DFT results

NbV5 (Cmmm), -0.5% biaxial strain parallel to (001) by EV93 -> DOS near EF (about ±0.2 eV) 1.681 states/eV per atom
UFe2Ge2 (I4/mmm), +1% uniaxial strain along [001] by optPBE-vdW -> net magnetization 0.20 Bohr magnetons per atom
Ti6Ga2C (Fm-3m) by BEEF-vdW -> DOS near EF (about ±0.2 eV) 1.222 states/eV per atom, degree of spin polarisation around EF -28.30 %, highest spin magnetic moment among all atomic sites 0.238 Bohr magnetons
CoAg4Ni3 (Pm) by PBEsol+DMFT -> max. long-lived d moment (PM state) 1.531 Bohr magnetons, maximum equal-time d-shell moment 1.801 Bohr magnetons
MgCr2Pd9 (I4/mmm) by DFT-PBEsol (remark: not the ground state) -> DOS near EF (about ±0.4 eV) 1.161 states/eV per atom, degree of spin polarisation around EF 37.05 %, highest spin magnetic moment among all atomic sites 2.746 Bohr magnetons
Mn3Si (Pm-3m), on the lattice of Mn3Ge by DFT-PBEsol -> net magnetization 1.24 Bohr magnetons per atom
CuCoCl3I (P1) by PET-OMat-S (machine-learned potential) -> modulus of rigidity (Hill average) 4.66 GPa, modulus of elasticity (Hill average) 11.15 GPa, Poisson's ratio νH in the Hill approximation 0.196, vL (polycrystal) 1.938 km/s, transverse wave speed cT in a polycrystalline solid 1.192 km/s, Debye temperature from elastic constants 126.0 K
Co6GaAl5 (Cmmm), -0.5% biaxial strain parallel to (001) by optPBE-vdW -> DOS near EF (about ±0.4 eV) 0.512 states/eV per atom
Hf2ZrSnS8 (P-1), chemically ordered, P-1 by SevenNet-l3i5+D3(BJ) (machine-learned potential) -> V/N 21.9 Å3/atom
Y2TaNbPb2 (P-4m2) by MS1 -> DOS near EF (about ±0.2 eV) 0.969 states/eV per atom
Sn2Cd2SeTe3 (R-3m), lattice parameters set to Sn2Hg2SeTe3 values by DFT-PBEsol -> DOS near EF (about ±0.2 eV) 0.174 states/eV per atom
Hf2TiS4Se2 (Cm), +0.5% biaxial strain parallel to (001) by r2SCAN+D3(BJ) -> strain energy per atom 0.472 meV atom⁻¹, half-trace of the in-plane stress tensor (compression negative) 0.832 GPa
A15 Cr3Ge by RPA@r2SCAN -> formation energy per atom -0.14 eV/atom
TiTaSnS6 (Cm) by r2SCAN+rVV10 -> calculated bandgap energy 0.00 eV
YPt7 (Fm-3m) by DFT-HSE06 (remark: doubtful: it includes the strain energy of another functional's geometry) -> formation energy per atom -0.57 eV/atom
Hf3W2C2N3 (R3m) by MACE-MPA-0 (machine-learned potential) -> elastic stiffness coefficient c44 121.7 GPa, Poisson's ratio νH in the Hill approximation 0.299, vL (polycrystal) 5.603 km/s, transverse wave speed cT in a polycrystalline solid 3.000 km/s, Debye temperature from elastic constants 444.5 K
MoWCo4Ni2 (Cmmm), -1.2% biaxial strain parallel to (010) by HSE12+SOC -> calculated bandgap energy 0.00 eV
Cs2CdZnF6 (P4/mmm), P4/mmm ordering, 67% unlike pairs by MACE-MPA-0 (machine-learned potential) -> V/N 17.4 Å3/atom
Nb6V (R-3) by DFT-r2SCAN -> calculated bandgap energy 0.00 eV
USbAs (P4/nmm) by mBEEF -> V/N 22.9 Å3/atom; vs experiment: volume 24.32 Å³/atom (diffraction)
NiPdSn8 (C222) by DFT-PBEsol -> V/N 22.9 Å3/atom
Nb2V3N5 (P-6m2) by DFT-PBEsol -> formation energy per atom -1.32 eV/atom
In2Ga2NSb3 (P3m1) by DFT-PBEsol -> DOS near EF (about ±0.2 eV) 0.318 states/eV per atom
AuSe2Br6 (P-1), at 4 GPa by r2SCAN+D3(BJ) -> DOS near EF (about ±0.2 eV) 0.302 states/eV per atom